Calculated properties

monoclinic Na2LiRh3O6 (space group C2/m, no. 12) by LDA (remark: doubtful) -> orientationally averaged effective hole mass (harmonic average) 4.726 m₀
wurtzite zinc sulfide (space group P6_3mc, no. 186) by GGA-PBEsol -> orientationally averaged effective hole mass (harmonic average) 0.426 m₀, polycrystalline shear modulus in the Voigt-Reuss-Hill approximation 33.87 GPa, polycrystalline Young's modulus (Hill) 88.98 GPa, C11 127.0 GPa, C12 60.68 GPa; vs lab value: hole mass 1.4 m_e (along c, top), shear modulus 33.3 GPa (single crystal), Young's modulus 87.3 GPa (single crystal), C11 122 GPa (single crystal, ultrasonic), C12 59 GPa (single crystal, ultrasonic)
cristobalite-type boron arsenate, at p = 10 GPa by mBJ -> orientationally averaged effective hole mass (harmonic average) 3.193 m₀
antifluorite sodium telluride by r²SCAN -> orientationally averaged effective hole mass (harmonic average) 0.734 m₀
tetragonal platinum(II) sulfide, uniaxial [001] strain of -1.5% by revTPSS (remark: doubtful) -> orientationally averaged effective hole mass (harmonic average) 0.368 m₀
zinc-blende gallium phosphide, at p = 2 GPa by GLLB-SC -> orientationally averaged effective hole mass (harmonic average) 0.247 m₀; vs lab value: GaP (F-43m) at ambient pressure: hole mass 0.5 m_e (298 K)
trigonal In2AlN3 (space group P-3m1, no. 164), uniaxial [0001] strain of -2.4% by GGA-PBEsol -> orientationally averaged effective hole mass (harmonic average) 0.699 m₀, polycrystalline shear modulus in the Voigt-Reuss-Hill approximation 122.3 GPa, polycrystalline Young's modulus (Hill) 308.4 GPa, C11 371.8 GPa, C12 141.1 GPa
delafossite silver indium oxide, (0001) plane strained biaxially by +2.4% by GGA-PBEsol (remark: doubtful: the gap is so narrow that the bands may be inverted) -> orientationally averaged effective hole mass (harmonic average) 1.453 m₀
zinc-blende BeSe (space group F-43m) by PBE+D3 -> orientationally averaged effective hole mass (harmonic average) 0.345 m₀
rock-salt NaCl (space group Fm-3m), at 8 GPa by PBE+D3(BJ) -> orientationally averaged effective hole mass (harmonic average) 1.078 m₀
AlBAs2 (space group P-4m2), -1% biaxial strain in the (001) plane by r²SCAN -> orientationally averaged effective hole mass (harmonic average) 0.233 m₀, strain energy 2.233 meV/atom, mean in-plane stress (negative in compression) -1.896 GPa
cubic BAs (space group F-43m), +3% biaxial strain in the (001) plane by LDA (VWN) -> orientationally averaged effective hole mass (harmonic average) 0.213 m₀
RbLuS2 (space group R-3m) by GGA-PBE -> orientationally averaged effective hole mass (harmonic average) 0.512 m₀
ScAlN2 (space group P-4m2), on the lattice of GaAlN2 by MS2 -> orientationally averaged effective hole mass (harmonic average) 1.716 m₀
ZnSiN2 (space group R3m) by GGA-PBE -> orientationally averaged effective hole mass (harmonic average) 0.606 m₀
cubic beryllium tungstate (space group F-43m, no. 216) by r²SCAN (remark: doubtful) -> orientationally averaged effective hole mass (harmonic average) 2.234 m₀